Calculated properties

According to LDA, N(Se) in ZrSnS₃Se (P3m1) (1/4 substitution) has a total spin magnetic moment of the cell of 0.979 μB and a maximum atom-resolved spin moment of 0.732 μB.

According to GGA-PBEsol, a WMoSi₄(010) slab (Cmmm) (d_slab = 15.7 Å) has a density of states within about 0.2 eV of the Fermi energy of 0.321 states/eV per atom.

According to GGA-PBE, a two-dimensional (2D) nanosheet of 2H-TaS₂ (thickness of 2 layers) has a density of states within about 0.2 eV of the Fermi energy of 0.745 states/eV per atom.

According to RPBE, a LiNbO3-type LiTaO₃(112̄0) slab (d_slab = 7.7 Å) has an E_vac − E_VBM of 6.81 eV.

At the GGA-PBE level, a Sc₅AlN₆(101̄0) slab (P31m) (d_slab = 5.4 Å) shows an E_vac − E_VBM of 3.02 eV.

At the PET-OMat-S (machine-learned potential) level, v(Hf)[0] in a sheet of HfZrSe₄ (24-site supercell, all Δμ = 0 relative to the elemental phases) shows a formation energy E_f of 6.43 eV.

At the r2SCAN+rVV10 level, HfTiSe₂Te₂ (P3m1) shows a density of states within about 0.4 eV of the Fermi energy of 0.246 states/eV per atom.

At the TPSS level, Ag(Mg) in BaMg₂P₂ (P3̄m1) (1/12 substitution) (remark: doubtful: it includes the strain energy of another functional's geometry) shows a substitutional energy of 2.22 eV.

At the GGA-PBE level, v(I)[0] in CsMnI₃ (P6₃/mmc) (cell size N_atoms = 30) shows an avg. 1NN radial relaxation around the defect (+ outward, − inward) of 0.397 angstrom and a largest displacement of a host atom of 0.409 angstrom.

According to GGA-PBEsol, Y₄CaCdSe₈ (F4̄3m) has a conduction-band effective mass of 0.28 m_0.

According to GGA-PBEsol, W₄Mo (C2/m) has a minimum nearest-neighbour distance of 2.724 angstrom.

At the GGA-PBE level, the (001) surface of RuO2 (P42/mnm) (7.7 Å film) (remark: doubtful: it includes the strain energy of another functional's geometry) shows a surface energy γ of 1.84 J/m^2.

At the MACE-MPA-0 (machine-learned potential) level, ZrSnGeSiO₈ (P1̄) shows a V/N of 10.8 A^3/atom.

Experimentally, GeS (orthorhombic layered, Pnma) has an ionisation energy of 5.74 eV (XPS). At the rev-vdW-DF2 level, a sheet of orthorhombic GeS (Pnma) (3 layers) shows an E_vac − E_VBM of 5.10 eV.

According to HSE06, v(Cd)[0] in Mg₂CdZnO₄ (P3m1) (cell size N_atoms = 32) has a theoretical largest eigenvalue gap in the neighborhood of the Fermi level of 1.551 eV, a theoretical E_gap (HOMO-LUMO) of 0.566 eV, a total spin magnetic moment of the cell of 2 μB and a maximum atom-resolved spin moment of 0.523 μB.

According to LAK, a two-dimensional (2D) nanosheet of ZrSnN₂Cl₂ (C2/m) (thickness of 2 layers) has an E_vac − E_VBM of 7.44 eV.